Hf3CN [R3m]
functional: PBE
remark: doubtful: it includes the strain energy of another functional's geometry
E_form: -1.14 eV per atom

MoVN2 [No. 123], at 9 GPa
functional: LDA
remark: doubtful
magnetization M: 0.00 Bohr magnetons per atom

CdHgS2 [No. 156]
functional: Stillinger-Weber (force field)
C44: 29.37 GPa

CsBiF4 [R-3m], at 3 GPa
functional: CHGNet 0.3.0 (machine-learned potential)
volume per atom: 19.1 Å³ per atom

VBiSr2O6 [No. 107]
functional: PBE+U
unit-cell parameter a: 5.713 Å
c: 9.912 Å

HfSnSi2O8 [No. 156], keeping the SnGeSi2O8 lattice
functional: PBE0@PBE
calculated minimum vertical band gap: 6.035 eV

Ti2PbSrO6 [No. 121], +1% [001] uniaxial strain
functional: PBE
volume per atom: 12.4 Å³ per atom

SnHg3 [No. 12], keeping the In3Sn lattice
functional: WC
remark: without LO-TO splitting
highest phonon wavenumber at q = 0 (without LO–TO splitting): 115 cm⁻¹

Mo3WSeTe7 [No. 156], +1.5% (0001) biaxial strain, out-of-plane dimension fixed
functional: PBE0@PBE
calculated minimum vertical band gap: 1.751 eV

Zn2MgO3 [No. 156], P3m1 configuration, 17% heteroatomic pairs
functional: SevenNet-0+D3(BJ) (machine-learned potential)
volume per atom: 12.1 Å³ per atom

Si3Ge13 [No. 156]
functional: PBE
softest optical mode frequency at q = 0 (negative if unstable): 33.85 cm⁻¹

pyrite-type GeO2
functional: PBEsol
volume per atom: 8.7 Å³ per atom
measured: GeO2 (P42/mnm): volume = 9.26 Å³/atom (diffraction)

GaZnScO4 [No. 160]
functional: PBEsol
calculated minimum vertical band gap: 1.725 eV

NbO2 [No. 194]
functional: optB88-vdW
volume per atom: 12.4 Å³ per atom
measured: NbO2 (I41/a): volume = 11.68 Å³/atom (diffraction)

Cr3Ir [Pm-3n], +0.8% uniaxial strain along [110]
functional: PET-OMAD-S (machine-learned potential)
strain energy per atom: 0.527 meV atom⁻¹
longitudinal stress in uniaxial tension (+) or compression (−): 1.759 GPa

h-BN [P63/mmc], -1.6% uniaxial strain along [1-100]
functional: HSEsol
remark: doubtful: the cell may not be fully relaxed
calculated E_g: 4.82 eV
measured: unstrained BN (hexagonal, P63/mmc): band gap = 6.0 eV (direct)

rutile SnO2, +3% [001] uniaxial strain
functional: LDA
average electron effective mass: 0.16 m_0
measured: unstrained SnO2 (P42/mnm): electron mass = 0.3 m_e (density-of-states)

Ti2HfMoC4 [C2/m], +2.4% uniaxial strain along [010]
functional: rSCAN
DOS near E_F (about ±0.2 eV): 0.313 states/eV per atom

chalcopyrite AlCuS2 [No. 122]
functional: PBE
volume per atom: 18.8 Å³ per atom
measured: volume = 18.38 Å³/atom (diffraction)

Al2IrTa [No. 119], +1.2% [110] uniaxial strain
functional: PBEsol
avg. transverse strain ε_T: -0.323 %

AlGaN2 [No. 160]
functional: PBE0@PBE
calculated minimum vertical band gap: 4.857 eV

Ca2AsH [No. 187], at 6 GPa
functional: r2SCAN
average electron effective mass: 1.31 m_0

Fe2CoPt [Cmcm]
functional: EAM (force field)
softest optical mode frequency at q = 0 (negative if unstable): 78.66 cm⁻¹

InCu2ScO4 [No. 10], +0.5% isotropic strain within the (001) plane
functional: revPBE
remark: doubtful
hole conductivity effective mass (directional harmonic mean): 4.308 m_0